Calculated properties

At the DFT (PBEsol) level, a thin film exposing the (100) face of Zn₂MgTe₃ (about 11 Å thick ({110} on the underlying cubic axes), with O for the outermost Te) shows a work function of 4.4 eV. According to DFT (PBEsol), the (100) surface of Zr2SiGe (Pmn21) (11.5 Å film) has a work function of 3.6 eV. According to RPBE, the (100) surface of HfTiCu2Ge2 (I4mm) (3.7 Å film) has a work function of 3.9 eV. At the DFT (PBEsol) level, the (110) surface of CoPt2Cu (Pmmm) (6.5 Å film) shows a work function of 5.3 eV. At the DFT (PBEsol) level, the (11-20) facet of rhombohedral Ag₃Au (R-3m, #166) (5.7 Å film) shows a work function of 4.5 eV. According to DFT (PBE), the (100) facet of tetragonal CoIrRu₂ (I4/mmm, #139) (5.6 Å film) has a work function of 5.0 eV. At the DFT (PBEsol) level, the (110) facet of orthorhombic NbTiSi₄ (F222, #22) (4.1 Å film) shows a work function of 4.2 eV. According to DFT-LDA, the (11-20) surface of rhombohedral Sb (R-3m) (4.4 Å film) has a work function of 4.4 eV. In the lab, Sb (rhombohedral, R-3m) shows a work function of 4.55 eV. At the DFT (PBEsol) level, the (100) facet of monoclinic GaFe₂N (P2₁, #4) (8.1 Å film) shows a work function of 4.3 eV. At the DFT-LDA level, the (001) surface of TiGeSi (C2/c) (4.3 Å film) shows a work function of 4.2 eV. At the RPBE level, substitutional iodine on the sulfur site in a sheet of TaS₂ (tantalum disulphide) (1 in 24) (remark: doubtful) shows a work function of 5.8 eV. At the DFT (PBEsol) level, the (001) surface of MoCo2B4 (Immm) (12.4 Å film) shows a work function of 5.1 eV. At the optB86b-vdW level, the (110) facet of tetragonal Ta₂N (tantalum heminitride) (I4₁/amd, #141) (6.2 Å film) shows a work function of 3.9 eV. At the DFT (PBEsol) level, the (001) facet of lautite (CuAsS) (5.4 Å film) shows a work function of 4.7 eV. According to optB86b-vdW, the (010) facet of orthorhombic NiPdGe₂ (Pmn2₁, #31) (11.2 Å film) has a work function of 4.7 eV. At the DFT-LDA level, a thin film exposing the (100) face of NiTh (about 14 Å thick) shows a work function of 3.0 eV. At the DFT (PBE) level, the (11-20) surface of HfNbCN (P3m1) (7.7 Å film) shows a work function of 3.8 eV. According to r2SCAN meta-GGA, a thin film exposing the (111) face of Pt₃Mn (about 9 Å thick) has a work function of 5.2 eV. At the DFT (PBEsol) level, the (10-10) facet of rhombohedral BiLi₅ (R32, #155) (4.5 Å film) shows a work function of 2.3 eV. At the DFT (PBE) level, the (11-20) facet of hexagonal ordered Hf₀.₂₅Zr₀.₇₅ (P-6m2, #187) (4.8 Å film) shows a work function of 3.3 eV. According to DFT (PBEsol), the (11-20) surface of LuSi2 (P6/mmm) (6.1 Å film) has a work function of 4.1 eV. According to r2SCAN meta-GGA, an atomically thin sheet of tetragonal ferrous telluride (4 layers) has a work function of 4.7 eV. When FeTe (P4/nmm) is measured, the work function is 4.43 eV (film, 10 layers, (001) face, UPS). At the r2SCAN meta-GGA level, the (010) facet of orthorhombic ordered NiSi₀.₅Ge₀.₅ (Pmc2₁, #26) (11.5 Å film) shows a work function of 4.4 eV. At the MS2 level, the (10-10) surface of C14 ZrAl2 (P63/mmc) (4.6 Å film) shows a work function of 3.8 eV.